Calculated properties

AlGe2Sb (I-42d), -0.8% biaxial strain in the (001) plane
functional: HISS
theoretical minimum direct energy gap: 1.182 eV
E_strain: 1.208 meV atom⁻¹
mean in-plane stress σ∥ (positive = tensile): -0.941 GPa

LiLa2NbO6 (P21/c), -0.5% biaxial strain in the (001) plane
functional: r2SCAN meta-GGA
E_strain: 0.332 meV atom⁻¹
mean in-plane stress σ∥ (positive = tensile): -0.839 GPa

full-Heusler ZrNi₂Sn
functional: DFT (PBEsol)
electrical resistivity at 300 K: 57.9 μΩ cm

Be5STe4 (R3m), +2% biaxial strain in the (10-10) plane
functional: SevenNet-l3i5 (machine-learned potential)
lowest zone-center optical phonon frequency (negative if imaginary): 41.11 cm^-1

TiW₂N₃ (No. 8)
functional: r2SCAN meta-GGA
ΔEf: -0.90 eV/atom

TiSi₃O₈ (No. 12)
functional: r2SCAN meta-GGA
atomic volume: 8.4 Å³ per atom

MgHgS2 (Pmc21)
functional: PET-OMat-S+D3(BJ) (machine-learned potential)
remark: without LO-TO splitting
maximum zone-center phonon frequency (no LO-TO splitting): 358 cm^-1

SrLuAgSe3 (Cmcm)
functional: HSE12+SOC
theoretical minimum direct energy gap: 2.663 eV

La₂Rh (No. 166), -2.4% biaxial strain in the (0001) plane
functional: MS2
D(E) averaged from about 0.2 eV below to about 0.2 eV above EF: 1.039 states/eV per atom
mean carrier speed at the Fermi energy: 3.456 10⁵ m/s

ordered Mg₀.₂₅Zn₀.₇₅O (No. 115)
functional: HSE06 hybrid DFT
theoretical energy gap: 2.79 eV
observed: Mg0.25Zn0.75O (alloy, P63mc): band gap = 3.83 eV (film, optical absorption)

MgAgP (No. 129)
functional: PET-OMAD-S (machine-learned potential)
atomic volume: 17.3 Å³ per atom

Hf₃MoAl₂ (No. 164)
functional: MACE-MPA-0 (machine-learned potential)
elastic tensor component C44: 63.02 GPa
Poisson's ratio (Hill): 0.308
longitudinal sound velocity vl (polycrystalline): 4.913 km s⁻¹
S-wave velocity of the polycrystalline material: 2.588 km s⁻¹
ΘD (elastic): 326.8 K